First-principles data

GaAlO$_3$ (gallium aluminum oxide) (space group R$\bar{3}$)
functional: DD-RSH-CAM
calculated lowest direct bandgap: 7.969 eV
experiment: GaAlO3 (alloy, R-3c): band gap 6.45 eV (film, XPS energy-loss onset)

α-Si$_3$N$_4$ (space group P31c)
functional: DFT-LDA
calculated lowest direct bandgap: 4.617 eV
experiment: optical gap 5.6 eV (powder, diffuse reflectance edge)

Ba$_4$BiAsO$_8$ (space group Cmmm), +1.5% uniaxial strain along [100], other dimensions held
functional: HISS+SOC
calculated lowest direct bandgap: 3.465 eV
E$_{strain}$: 2.067 meV/atom
uniaxial stress (tension positive): 2.624 GPa

MgCdGe2As4 (space group I-4), at 1 GPa
functional: DD-r2SCANH
calculated lowest direct bandgap: 1.200 eV

ordered Sn$_{0.25}$Si$_{0.75}$ (space group Imm2), -0.8% uniaxial strain along [001]
functional: HSE06 hybrid DFT
calculated lowest direct bandgap: 0.819 eV
E$_{strain}$: 0.653 meV/atom
uniaxial stress (tension positive): -1.120 GPa

HfGe$_3$Si$_2$N$_8$ (space group R3m)
functional: revPBE0+SOC
calculated lowest direct bandgap: 3.698 eV

TiSnPtS$_6$ (titanium tin platinum sulfide) (space group P3m1)
functional: r2SCAN meta-GGA
calculated lowest direct bandgap: 0.634 eV

β-cristobalite SiO2 (space group I-42d), +1.5% biaxial strain in the (110) plane
functional: GW (G₀W₀@PBE)
calculated lowest direct bandgap: 8.820 eV
experiment: unstrained SiO2 (P42/mnm): optical gap 8.75 eV (single crystal, 290 K, optical absorption threshold)

YSc$_2$InN$_4$ (yttrium scandium indium nitride) (space group R3m)
functional: CAM-B3LYP
calculated lowest direct bandgap: 6.030 eV

Cs$_2$Te (cesium telluride) (space group Fm$\bar{3}$m)
functional: r2SCAN meta-GGA
calculated lowest direct bandgap: 2.594 eV
experiment: Cs2Te (Pnma): band gap 3.3 eV

TiSi$_3$C$_4$ (space group Pmm2), +0.5% biaxial strain in the (001) plane
functional: HSE06 hybrid DFT
calculated lowest direct bandgap: 2.330 eV

ZnCd3SSe2Te (space group Cm), +2% uniaxial strain along [010]
functional: r2SCAN meta-GGA
calculated lowest direct bandgap: 1.021 eV

laitakarite (Bi$_4$Se$_3$), -3% uniaxial strain along [1-100]
functional: PBE0
calculated lowest direct bandgap: 0.634 eV

Ba$_3$Sr$_4$O$_7$ (barium strontium oxide) (space group Immm)
functional: HSE06 hybrid DFT
calculated lowest direct bandgap: 3.869 eV

ordered CdSe$_{0.5}$Te$_{0.5}$ (space group Pmn2$_1$)
functional: DFT (PBEsol)
calculated lowest direct bandgap: 0.355 eV

MgCdZnO$_3$ (magnesium cadmium zinc oxide) (space group P3m1), -1.5% uniaxial strain along [1-100]
functional: DD-r2SCANH
calculated lowest direct bandgap: 2.277 eV